Simulation summary

zinc-blende GaP [F-43m] by AFQMC → cell volume per atom 20.1 Å³/atom; vs experiment: volume = 20.24 Å³/atom (diffraction)
Ta4Ga2CN [P-3m1, trigonal] by TPSS → cell volume per atom 13.9 Å³/atom
Ga2AlBAs4 [I-42m, tetragonal] by PET-OMAD-S (machine-learned potential) → cell volume per atom 20.1 Å³/atom
VB2 [R-3m] by r2SCAN-L → cell volume per atom 8.3 Å³/atom; vs experiment: VB2 (P6/mmm): volume = 7.82 Å³/atom (diffraction)
ScAgZn2 [Fm-3m, cubic] by SevenNet-l3i5 (machine-learned potential) → cell volume per atom 17.0 Å³/atom
BaCaLa2O5 [Immm, orthorhombic] by MACE-MPA-0 (machine-learned potential) → cell volume per atom 17.5 Å³/atom
CdGaSbS [R3m, rhombohedral] by PBEsol → cell volume per atom 26.6 Å³/atom
KSrSb [F-43m] by PBEsol → cell volume per atom 41.1 Å³/atom
Al3P2Sb [I-4m2, tetragonal], +2% [001] uniaxial strain by r²SCAN → cell volume per atom 23.4 Å³/atom
BaSrMo2O8 [Pm, monoclinic] by N12 → cell volume per atom 16.4 Å³/atom
Sn3Si2 [Imm2, orthorhombic] by r²SCAN → cell volume per atom 28.6 Å³/atom
Zr3RhPd2Al3 [P-62m, hexagonal] by PBEsol → cell volume per atom 17.2 Å³/atom
SrPtSn2Si [I4mm, tetragonal] by PBEsol → cell volume per atom 22.9 Å³/atom
CsInTe [P3m1] by r²SCAN → cell volume per atom 45.0 Å³/atom
VCo3Se4 [P-43m, cubic] by LDA → cell volume per atom 17.4 Å³/atom
ZrP2O6F2 [P-3m1, trigonal], +1% equibiaxial strain in (0001) by SevenNet-0+D3(BJ) (machine-learned potential) → cell volume per atom 13.6 Å³/atom
Mg2ZnCdSe4 [Cm, monoclinic] by HSE06 → cell volume per atom 26.2 Å³/atom
HfTaCu [P4/mmm, tetragonal] by HSE06 → cell volume per atom 17.6 Å³/atom
NiAu3 [P6_3/mmc, hexagonal] by vdW-DF-C09 → cell volume per atom 15.6 Å³/atom
FeGa2Si [P6_3/mmc, hexagonal] by LDA → cell volume per atom 13.1 Å³/atom
MgHgS2 [Pmc2_1, orthorhombic] by r²SCAN → cell volume per atom 24.3 Å³/atom
SnPbS4 [I422, tetragonal] by PBEsol → cell volume per atom 22.3 Å³/atom
Ca2Rh3Sb [R-3m, rhombohedral] by BLYP → cell volume per atom 20.6 Å³/atom
beta1-Cu3Al, +1.5% [111] uniaxial strain by r2SCAN+D3(BJ) → cell volume per atom 11.9 Å³/atom